First-principles data

TiAu2 (Immm) | DFT-r2SCAN | maximum local magnetic moment 0.65 μB | volume magnetization μ0M 0.00 T | unsigned degree of spin polarisation at EF 0.0 % | FM stabilisation energy against the most favourable competing order -18 meV per magnetic atom
FeGeP2 (I-42d), transition: Néel | DFT-PBE | energy of the spin-disordered state relative to the magnetically ordered state 153 meV per spin | proportion of spin magnitude preserved under magnetic disorder 90 % | pressure change on spin disordering -0.4 GPa
NaY2CuS4 (No. 63) | DFT-r2SCAN | net magnetic moment μ 0.0 μ_B/atom
Cs2CeI6 (No. 128) | DFT-PBE | enthalpy of formation -1.4 eV/atom
Ni2PtH5 (No. 119) | DFT-r2SCAN | atomic volume 7 A^3/atom
Ni(NH3)2Br2 (C2/m) | r2SCAN+rVV10 | crystallographic density Dx 3.29 g/cm3 | signed distance to the hull of all other phases (positive above) -21 meV/atom | cohesive energy (E_coh) 3.42 eV/atom
K3PaSe4 (No. 63) | r2SCAN+rVV10 | mass fraction released as Se in the first step 5.9 %
Bi4SnTe7 (No. 156) | r2SCAN+rVV10 | crystallographic density Dx 7.40 g/cm3 | signed distance to the hull of all other phases (positive above) 10 meV/atom | cohesive energy (E_coh) 2.86 eV/atom
Co9H (No. 139) | DFT-r2SCAN | maximum local magnetic moment 1.99 μB | volume magnetization μ0M 1.91 T | unsigned degree of spin polarisation at EF 64 % | FM stabilisation energy against the most favourable competing order 282.2 meV per magnetic atom
Ba2HgWO6 (No. 225) | r2SCANh | net magnetic moment μ 0.0 μ_B/atom
Cs2Fe2O3Se (No. 155), transition: Néel | r2SCAN linear response, mean field | linear-response MFA antiferromagnetic transition temperature T_N 1773 K
Ba2ZrTcO6 (No. 140) | DFT-r2SCAN | enthalpy of formation -3.0 eV/atom
NaVN2 (No. 15) | r2SCAN+rVV10 | net magnetic moment μ 0.0 μ_B/atom
Ti3O4 (No. 227), double counting: fixed, kelvin: 600 | PBEsol+DMFT at 600 K with a fixed double counting, paramagnetic | PM-state E_gap (DMFT) 0.0 eV | effective mass enhancement from dynamical mean-field theory 1.7 | γ_DMFT per f.u. 19.9 mJ/(mol K²) | largest screened local moment along one axis from paramagnetic DMFT 0.4 μB | maximum instantaneous local moment along a single axis (DMFT) 1.51 μB
KInBr2 (No. 123) | DFT-HSE06 | theoretical Eg^dir 2.12 eV
Gd(OH)2Cl (P21/m) | DFT-r2SCAN | crystallographic density Dx 5.19 g/cm3 | signed distance to the hull of all other phases (positive above) -48 meV/atom | cohesive energy (E_coh) 4.88 eV/atom
Ca3AsCl3 (No. 221) | DFT-r2SCAN | r2SCAN electronic dielectric constant 4.12
NbP2O7 (No. 4) | DFT-r2SCAN | atomic volume 14 A^3/atom [measured: NbP2O7 (Pa-3): volume = 13.20 Å³/atom (diffraction)]
vacancy-ordered double perovskite Cs2PdBr6 | r2SCAN+rVV10 | crystallographic density Dx 4.80 g/cm3 | signed distance to the hull of all other phases (positive above) -57 meV/atom | cohesive energy (E_coh) 2.85 eV/atom
BaReO3Cl3 (P21) | r2SCAN+rVV10 | signed distance to the hull of all other phases (positive above) 32 meV/atom | cohesive energy (E_coh) 4.87 eV/atom
KVS2 (Pna21) | DFT-r2SCAN | crystallographic density Dx 2.44 g/cm3 | signed distance to the hull of all other phases (positive above) 115 meV/atom | cohesive energy (E_coh) 4.12 eV/atom | density of states at the Fermi energy 0.11 per eV per atom
CuAl (Pm-3m) | DFT-r2SCAN | enthalpy of formation -0.2 eV/atom [measured: CuAl (C2/m): formation enthalpy = -9.8 kcal/mol (298 K)]
Sr2Ni5O10Br2 (No. 2) | r2SCAN+rVV10 (remark: the magnetic order is undecided) | maximum local magnetic moment 0.81 μB | volume magnetization μ0M 0.00 T | FM stabilisation energy against the most favourable competing order -1 meV per magnetic atom
TaFeSi (Pnma) | DFT-r2SCAN | atomic volume 14 A^3/atom